formula  space group  case  measured  theory  remark  result
Cu₂NiCoMn₄Sb₄  I4̄2m  -  -  DFT-PBE  -  net magnetic moment 1.41 μB per atom
(112̄0) InAlGaP₃ surface  P3m1  4.0-Å-thick slab  -  r2SCAN+D3(BJ)-ATM  -  electron affinity 3.61 eV
AlLaGe  I4₁md  -  a = 4.339, c = 14.821 Å (tetragonal, ordered alpha-ThSi2 derivative, single crystal, 300 K, powder XRD)  DFT-PBE  -  lattice constant a 4.370 Å; lattice constant c 14.86 Å
TiS2  P-3m1  sheet, 4 layers  -  DFT (LDA)  -  work function 6.09 eV
ZnMg₂O₃  P2/m  Li_Zn, substituted fraction x = 1/8  -  DFT-PBEsol  -  substitution energy 0.07 eV
Sn₂S₂SeTe  P3m1  Bi_Te, -2% biaxial strain in the (0001) plane (indexed on the ordered cell), 1 in 4  -  PET-OMat-S (machine-learned potential)  doubtful: it includes the strain energy of another functional's geometry  substitution energy -0.18 eV
AlIn₂Se₃  -  sheet  -  PBE+D3  -  electron affinity 3.68 eV
MgYTl  P-62m  Al substituting for Mg, 16.7% Al  -  DFT-r2SCAN  -  density of states within about 0.4 eV of the Fermi level 0.346 states/eV per atom
WMoSeTe3  P-3m1  Bi substituting for Te (site 2 of 3), 1 in 18  -  rev-vdW-DF2  -  lattice constant a 3.472 Å; lattice constant c 27.74 Å; mean distance from the doped site to its 3 nearest neighbours 2.884 Å; change in volume per atom -0.025 %
GeP  -  As_Ge (site 3 of 3) in a sheet, substituted fraction x = 1/18  -  HSE06+D3(BJ)  -  ionization potential 4.36 eV
(001) MnP-type IrSi surface  Pnma  9.4-Å-thick slab  -  DFT (LDA)  doubtful: it includes the strain energy of another functional's geometry  surface energy 2.79 J/m²
Co₂MnO₆  C2/m  -  -  PBE+D3(BJ)  -  mean spacing of the layers 4.458 Å
AlCl₃  C2/m  sheet, N = 3 layers  -  PBE+rVV10L  -  electron affinity 2.48 eV
TiAu₂MgGe₂  R3m  -  -  PET-OMat-S (machine-learned potential)  -  elastic constant C11 143.6 GPa; elastic constant C12 87.48 GPa; elastic constant C13 80.30 GPa; elastic constant C33 132.2 GPa; elastic constant C44 10.85 GPa
(100) monoclinic CoGe surface  C2/m  5.6-Å-thick slab  -  DFT-r2SCAN  -  work function 4.49 eV
Ni2CuSn  Ama2  (100) surface, 4.2 Å film  -  DFT-PBE  -  work function 4.40 eV